DFT results

Compound, Space group, System, Functional, Result, experimental value
CuAl2-type iron digermanide, -, biaxially strained by +0.8% in the (110) plane, HSEsol, density of states within about 0.2 eV of the Fermi energy 0.215 states/eV per atom; spin polarization near EF 49.35 %; largest on-site spin moment 2.565 μB; energy difference ΔE with respect to the unstrained lattice 1.475 meV per atom; mean in-plane stress (negative in compression) 2.015 GPa, "unstrained FeGe2 (tetragonal Al2Cu type, I4/mcm): ordered moment = 1.2 μB (for Fe)"
Bi4Sb2Se3, P-3m1, on the lattice of Bi4As2Se3, r2SCAN+D3(BJ), lowest zone-center optical phonon frequency (negative if imaginary) 24.99 cm^-1, -
K2ZnGeCl6, R3, -, r²SCAN, average volume per atom 31.8 A^3/atom, -
W2MoSi, P42/mmc, -, r²SCAN, electrical resistivity at 300 K 13.8 μΩ-cm, -